Calculated properties

Formula; Space group; System; Method; Result; measured
tetragonal InAgGeSe4; I-4; +1.5% uniaxial strain along [001]; DD-r²SCANH; calculated smallest direct gap 2.116 eV; -
monoclinic ScPbO2F; P2_1/m; -; HSE06; "calculated smallest direct gap 4.175 eV; hole mass (harmonic mean over directions) 1.789 m_e; shear modulus (Hill average) 24.54 GPa; Young's modulus (Hill average) 60.41 GPa; Poisson's ratio (Hill average) 0.231; longitudinal speed of sound in a polycrystal 3.349 km/s"; -
monoclinic Mg2CaK2Te4; C2/m; -; r²SCANh; calculated smallest direct gap 3.054 eV; -
In3GaSe2S2; R3m; at 1.5 GPa; r²SCAN+D3(BJ); calculated smallest direct gap 1.113 eV; -
monoclinic cadmium tetraphosphide (CdP4); P2_1/c; on the lattice of MgP4; HISS; calculated smallest direct gap 1.253 eV; unstrained CdP4 (P21/c): band gap = 0.91 eV
tetragonal ordered Sn0.25Si0.75; P-4m2; +3% uniaxial strain along [100]; revM11; calculated smallest direct gap 4.500 eV; -
K2AgOBr; P4/mmm; -; DD-RSH-CAM; calculated smallest direct gap 5.517 eV; -
cristobalite-type PNO; I2_12_12_1; -; LMBJ; calculated smallest direct gap 7.590 eV; -
orthorhombic TaLi3Se2Te2; Cmm2; +1.5% uniaxial strain along [010], other dimensions held; DD-r²SCANH; calculated smallest direct gap 4.136 eV; -
orthorhombic magnesium aluminium oxide (MgAl2O4); Cmcm; +2.25% uniaxial strain along [100]; HSE06; calculated smallest direct gap 6.990 eV; -
orthorhombic ordered Ge0.5Si0.5O2; Cmmm; -; PBEsol; calculated smallest direct gap 3.058 eV; -
indium mononitride (InN); -; -; HSE06; calculated smallest direct gap 0.735 eV; band gap = 0.68 eV (300 K, direct)
Mg2HfO4; C2/m; -; HSE06; calculated smallest direct gap 5.554 eV; -
tetragonal niobium(III) nitride (NbN); I4_1md; +2.4% biaxial strain in the (001) plane, other dimensions held; HSE06; calculated smallest direct gap 1.054 eV; -
CsBr; P63/mmc; -; DD-PBE0; calculated smallest direct gap 7.338 eV; CsBr (Pm-3m): band gap = 7.5 eV (mean value)
PbO; P213; -; HSE06; calculated smallest direct gap 3.333 eV; PbO (P4/nmm): smallest direct gap = 2.84 eV (300 K, optical absorption)